Computed values

Pb₆SeTe₅ (P2/m) | GGA-PBEsol | a-axis lattice constant: 7.811 Å | b-axis lattice constant: 4.510 Å | c lattice constant: 11.05 Å
rutile-type cobalt(II) fluoride, Cu on the Co site, 1 of 8 replaced | GGA-PBE | a-axis lattice constant: 4.725 Å | c lattice constant: 3.226 Å | doped-site bond distance d_avg, averaged over the 6 nearest neighbours: 2.120 Å | per-atom volume change ΔV/V0: -0.234 %
AuSn2Sb2 (P-1) | GGA-PBEsol | a-axis lattice constant: 6.421 Å | b-axis lattice constant: 6.624 Å | c lattice constant: 6.805 Å
NaSnSb (P6₃mc), Se on the Sb site, 1 of 8 replaced | r²SCAN | a-axis lattice constant: 4.315 Å | c lattice constant: 11.71 Å | doped-site bond distance d_avg, averaged over the 7 nearest neighbours: 3.101 Å | per-atom volume change ΔV/V0: -1.032 %
sodium oxide (Fm-3m), Li on the Na site, 1 of 32 replaced | r²SCAN | a-axis lattice constant: 5.476 Å | doped-site bond distance d_avg, averaged over the 4 nearest neighbours: 2.264 Å | per-atom volume change ΔV/V0: -1.179 %
Al₂PAs (Pm), Te on the As site (site 2 of 3), 1 of 12 replaced | r²SCAN | a-axis lattice constant: 6.856 Å | b-axis lattice constant: 3.949 Å | c lattice constant: 9.679 Å | doped-site bond distance d_avg, averaged over the 4 nearest neighbours: 2.666 Å | per-atom volume change ΔV/V0: 0.712 %
GeSi₃O₈ (Cmmm), Al on the Si site (site 2 of 2), 1 of 6 replaced | GGA-PBE | a-axis lattice constant: 6.104 Å | b-axis lattice constant: 6.098 Å | c lattice constant: 5.544 Å | doped-site bond distance d_avg, averaged over the 6 nearest neighbours: 1.886 Å | per-atom volume change ΔV/V0: 1.778 %
CuO (P42/mmc), N substituting for O, 25% N | GGA-PBE | a-axis lattice constant: 2.934 Å | c lattice constant: 5.118 Å | doped-site bond distance d_avg, averaged over the 4 nearest neighbours: 1.912 Å | per-atom volume change ΔV/V0: -1.798 %
Ge3Si3C2 (Pmm2), B substituting for Ge (site 5 of 6), 16.7% B | GGA-PBEsol | a-axis lattice constant: 3.370 Å | b-axis lattice constant: 3.394 Å | c lattice constant: 20.22 Å | doped-site bond distance d_avg, averaged over the 4 nearest neighbours: 2.013 Å | per-atom volume change ΔV/V0: -6.849 %
Ge5Si3 (P3m1), Sb substituting for Si (site 3 of 3), 8.33% Sb | r²SCAN | a-axis lattice constant: 3.978 Å | c lattice constant: 12.92 Å | doped-site bond distance d_avg, averaged over the 4 nearest neighbours: 2.625 Å | per-atom volume change ΔV/V0: 2.362 %
CsLi2Cl3 (Cmcm) | GGA-PBEsol | a-axis lattice constant: 9.502 Å | b-axis lattice constant: 11.37 Å | c lattice constant: 5.765 Å | ρ_calc: 2.700 g/cm³ | ⟨dNN⟩: 2.521 Å | shortest interatomic contact: 2.289 Å
Sn₂Ge₃Si₃ (P1) | GGA-PBEsol | a-axis lattice constant: 4.091 Å | b-axis lattice constant: 7.061 Å | c lattice constant: 7.123 Å
In7GaAs8 (Pm), Sn substituting for In (site 1 of 7), 14.3% Sn | LDA | a-axis lattice constant: 7.361 Å | b-axis lattice constant: 4.279 Å | c lattice constant: 14.09 Å | doped-site bond distance d_avg, averaged over the 4 nearest neighbours: 2.643 Å | per-atom volume change ΔV/V0: 1.778 %
hexagonal diamond silicon | GGA-PBEsol | a-axis lattice constant: 3.825 Å | c lattice constant: 6.325 Å | ρ_calc: 2.328 g/cm³ | ⟨dNN⟩: 2.348 Å | smallest separation between two non-hydrogen atoms: 2.348 Å; vs experiment: a = 3.8, c = 6.28 Å (δ-Si, α-La type, decompressed from β-Si); Si (diamond type, Fd-3m): density = 2.33 g/cm³
Pb₄TeSSe₂ (P4mm) | GGA-PBEsol | a-axis lattice constant: 4.342 Å | c lattice constant: 12.42 Å | ρ_calc: 8.127 g/cm³ | ⟨dNN⟩: 2.943 Å | shortest interatomic contact: 2.822 Å
In3GaN4 (Pm), Si substituting for N (site 4 of 4), 12.5% Si | LDA | a-axis lattice constant: 5.758 Å | b-axis lattice constant: 3.378 Å | c lattice constant: 6.216 Å | doped-site bond distance d_avg, averaged over the 4 nearest neighbours: 2.391 Å | per-atom volume change ΔV/V0: 7.710 %
YRu₂Si₂ (I4/mmm), Zr on the Y site, 1 of 5 replaced | r²SCAN | a-axis lattice constant: 4.151 Å | c lattice constant: 9.472 Å | doped-site bond distance d_avg, averaged over the 18 nearest neighbours: 3.191 Å | per-atom volume change ΔV/V0: -1.431 %
Si₂CGe (P-4m2), P on the Ge site, 1 of 8 replaced | GGA-PBEsol | a-axis lattice constant: 3.464 Å | c lattice constant: 9.948 Å | doped-site bond distance d_avg, averaged over the 4 nearest neighbours: 2.256 Å | per-atom volume change ΔV/V0: -1.198 %
alumina (R-3), N on the O site, 1 of 24 replaced | r²SCAN | a-axis lattice constant: 4.815 Å | c lattice constant: 13.40 Å | doped-site bond distance d_avg, averaged over the 4 nearest neighbours: 1.976 Å | per-atom volume change ΔV/V0: 0.676 %
MgZnTe₂ (R3m), In on the Zn site, 1 of 7 replaced | GGA-PBEsol | a-axis lattice constant: 4.467 Å | c lattice constant: 21.84 Å | doped-site bond distance d_avg, averaged over the 4 nearest neighbours: 2.955 Å | per-atom volume change ΔV/V0: 2.719 %
SrHfMoO6 (F-43m) | GGA-PBE | a-axis lattice constant: 7.987 Å
trigonal Te (P3221), Bi substituting for Te, under +1.6% of biaxial strain in the (0001) plane, 3.7% Bi | rev-vdW-DF2 | a-axis lattice constant: 4.464 Å | c lattice constant: 5.904 Å | doped-site bond distance d_avg, averaged over the 2 nearest neighbours: 3.000 Å | per-atom volume change ΔV/V0: -0.513 %
AlB2-type NbB2 (P6/mmm), C substituting for B, under +1.2% of biaxial strain in the (0001) plane, 25% C | GGA-PBEsol | a-axis lattice constant: 3.133 Å | c lattice constant: 3.262 Å | doped-site bond distance d_avg, averaged over the 3 nearest neighbours: 1.809 Å | per-atom volume change ΔV/V0: 0.235 %
MgZnO2 (Pmn21), Fe substituting for Zn, under +1% of biaxial strain in the (001) plane ({100} on the underlying tetragonal axes), 1 in 8 | GGA-PBEsol | a-axis lattice constant: 3.301 Å | b-axis lattice constant: 5.527 Å | c lattice constant: 5.457 Å | doped-site bond distance d_avg, averaged over the 4 nearest neighbours: 1.991 Å | per-atom volume change ΔV/V0: 0.102 %
Ta2SiGe (Imm2), Bi substituting for Si, 1 in 8 | GGA-PBE | a-axis lattice constant: 3.238 Å | b-axis lattice constant: 8.125 Å | c lattice constant: 5.164 Å | doped-site bond distance d_avg, averaged over the 12 nearest neighbours: 2.991 Å | per-atom volume change ΔV/V0: 2.371 %
ZrTiH2 (Pmmm), Mn substituting for Ti, 1 in 8 | GGA-PBEsol | a-axis lattice constant: 3.020 Å | b-axis lattice constant: 3.110 Å | c lattice constant: 4.720 Å | doped-site bond distance d_avg, averaged over the 4 nearest neighbours: 1.773 Å | per-atom volume change ΔV/V0: -1.050 %
Li2ScInO4 (I-4m2), Zn substituting for Li (site 1 of 2), 1 in 8 | GGA-PBEsol | a-axis lattice constant: 4.287 Å | c lattice constant: 9.292 Å | doped-site bond distance d_avg, averaged over the 4 nearest neighbours: 2.122 Å | per-atom volume change ΔV/V0: 1.942 %
SiGe (P3m1), In on the Si site, 1 of 18 replaced | r²SCAN | a-axis lattice constant: 3.927 Å | c lattice constant: 6.486 Å | doped-site bond distance d_avg, averaged over the 4 nearest neighbours: 2.551 Å | per-atom volume change ΔV/V0: 1.613 %
tin disulfide (Fd-3m) | r²SCAN | a-axis lattice constant: 10.43 Å | ρ_calc: 4.279 g/cm³ | ⟨dNN⟩: 2.577 Å | shortest interatomic contact: 2.577 Å; vs experiment: SnS2 (berndtite (beta), P-3m1): density = 4.46 g/cm³
MoWS₃Se (P3m1), P on the S site (site 3 of 6), P doping level: 4.17% | PBE+D3(BJ) | a-axis lattice constant: 3.188 Å | c lattice constant: 24.31 Å | doped-site bond distance d_avg, averaged over the 3 nearest neighbours: 2.421 Å | per-atom volume change ΔV/V0: -0.490 %
SrMgSe₂ (R-3m), -1.5% in-plane biaxial strain, (0001)-oriented (pseudocubic {111}) | GGA-PBEsol | a-axis lattice constant: 4.063 Å | c lattice constant: 20.37 Å
YRu₃B₂ (P6/mmm) | r²SCAN | a-axis lattice constant: 5.479 Å | c lattice constant: 3.023 Å | ρ_calc: 8.742 g/cm³ | ⟨dNN⟩: 2.327 Å | average distance from Y to its 20 nearest neighbors: 3.128 Å; vs experiment: a = 5.471, c = 3.027 Å (295 K, powder X-ray diffraction)